Calculated properties

Al3In3P2As3Sb [Pmm2] | DFT-r2SCAN | ΔEf: -0.4 eV/atom
Hf3TiTe8, As substituting for Te (next to 3 Hf) in a sheet, 1 in 24 | DFT-HSE06 | work function φ: 5.2 eV
HfCo2BSi [I4mm] | DFT-r2SCAN | volume: 11 Å³ per atom
HfVMnSi2 [C2/m] | DFT-r2SCAN | net magnetic moment μ: 0.3 μ_B/atom
SrMgP2O7 (strontium magnesium pyrophosphate) [C2] | SevenNet-0+D3(BJ) (machine-learned potential) | volume: 12 Å³ per atom [observed: SrMgP2O7 (P21/c): volume = 12.72 Å³/atom (293 K, diffraction)]
LiTlZnSe2 [P3m1], antimony substituting for selenium (Sb_Se) (next to 1 Li and 3 Zn), 1 out of 12 | DFT-r2SCAN (remark: doubtful: the moment doesn't fit the electron count, so bands are partly filled on this k-mesh) | calculated widest gap in the density of states around EF: 0.865 eV | calculated ε(lowest unoccupied) − ε(highest occupied): 0.000 eV
TmVO4 [I41/amd], (110) surface, 5.0 Å film | DFT-PBEsol | largest single-site spin moment (m_max): 1.798 Bohr magnetons
Ca5GaGe2 [I4/mcm], antimony substituting for germanium (Sb_Ge), 1 out of 8 | DFT-r2SCAN | cell parameter a: 7.755 Å | lattice parameter c: 15.12 Å | mean distance between the dopant and the closest atom: 2.687 Å | lattice volume change on a per-atom basis: 1.123 %
Pd3NiSe4 [P42/m], neutral native nickel interstitial (Ni_i), simulation box of 32 atoms | PBEsol+DMFT | largest long-lived d-shell local moment in the paramagnetic state: 0.579 Bohr magnetons | max. instantaneous d moment: 1.034 Bohr magnetons
CaLaPt4 [F-43m], nickel substituting for platinum (Ni_Pt), 1 out of 16 | DFT-r2SCAN | substitution energy: 1.0 eV
CaMg2Zn9 [C2/m], neutral vacant zinc site (Va_Zn) (site 2 of 3), simulation box of 36 atoms | DFT-PBEsol | electronic DOS in a window of about ±0.4 eV centered on the Fermi energy: 0.292 states/eV per atom
ZrAuIn [P63mc], (11-20) surface, 11.4 Å film | HISS | calculated energy gap: 0.0 eV
ScBiFe2O6 [Amm2], neutral vacant oxygen site (Va_O) (next to 2 Fe and 1 Sc), simulation box of 30 atoms | TASK (remark: not the ground state) | cell spin magnetic moment: 28 Bohr magnetons | largest single-site spin moment (m_max): 4.139 Bohr magnetons
LaY2Lu3O9 [Cm], neutral lutetium-on-yttrium antisite (Lu_Y) (site 1 of 2), 30-atom supercell, elemental reference states | r²SCAN+D3(BJ)-ATM+SOC (remark: doubtful: it includes the strain energy of another functional's geometry) | energy of formation: 0.2 eV
CsBH4 (caesium borohydride) [F-43m], (001) surface plane, d_slab = 7.2 Å | evGW0@r²SCAN (remark: doubtful) | calculated min. direct gap: 9.439 eV
KH3Cu2Se2O10 [C2/m], neutral vacant copper site (Va_Cu), 36-atom supercell, elemental reference states | DFT-r2SCAN (remark: doubtful) | energy of formation: 3.5 eV